Formula  Symmetry  System  Method  Remark  Ionization potential (IP) [eV]  measured
alpha-alumina(0001)  -  8.7 Å slab  PBEsol+D3(BJ)  -  6.5  -
neighborite (sodium magnesium fluoride)  -  (001)-oriented surface, 5.4 Å slab  r2SCAN+rVV10  -  8.2  -
SrMgSe2(110)  P4/mmm  14.8 Å slab  HSE06@PBE  -  5.0  -
NaCl-type cesium bromide(001)  -  7.2 Å slab  r2SCAN  -  5.9  CsBr (Pm-3m): ionisation energy 7.29 eV (photoelectric threshold)
zincblende gallium phosphide(110)  F-43m  5.8 Å slab  PBEsol  -  5.4  ionisation energy 5.98 eV (single crystal, (110) face, 1x1 surface)
TiO2  Pnma  (001) surface, 4.5 Å film  PBEsol  -  6.4  TiO2 (P42/mnm): ionisation energy 7.57 eV (single crystal, (001) face, UPS work function plus XPS valence-band edge)
AlCl3  C2/m  sheet, 2 layers  HSE06  -  8.8  -
HgZnS2  P63mc  (10-10) surface, 6.8 Å film  PBEsol  -  5.5  -
Ga4As3Sb  Cm  (010) surface, 6.1 Å film  PBEsol  -  5.2  -
InAl2P3(11-20)  P3m1  6.0 Å slab  PBE  -  5.5  -
cassiterite (tin dioxide)  -  (001)-oriented surface, 4.8 Å slab  PBEsol  -  6.2  SnO2 (P42/mnm): ionisation energy 8.6 eV
beta-Ga2O3  C2/m  (100) surface, 17.9 Å film  HSE06@PBE  -  8.4  -
ordered Sc0.4In0.2Al0.4N(100)  C2/m  17.6 Å slab  PBEsol  -  4.0  -
CsI  -  (001) film, about 8 Å thick, with K for the outermost Cs  LDA  -  5.8  -
M'-yttrium tantalate(010)  P2/c  16.3 Å slab  PW91  -  7.4  -
zincblende aluminum phosphide(110)  F-43m  11.7 Å slab  HSE06@PBE  -  6.2  -
CsTlI2(10-10)  P-3m1  4.5 Å slab  PBE  -  5.4  -
ordered Cs0.5K0.5Br(11-20)  R-3m  9.9 Å slab  PBE+D3(BJ)  -  5.4  -
In5GaSe6  -  sheet  SCAN  doubtful  6.1  -
Sc2TiSiO7(010)  Cm  12.9 Å slab  PBE  -  6.2  -
dicalcium silicide(111)  Fm-3m  16.6 Å slab  r2SCAN  -  2.9  -
In2PBr  Pmn21  sheet, 1 layer  LDA  -  5.7  -
α-germanium telluride(11-20)  R3m  4.2 Å slab  PW91  -  4.7  -
chromium silicon telluride  R-3  sheet, 1 monolayer  rev-vdW-DF2  -  5.1  -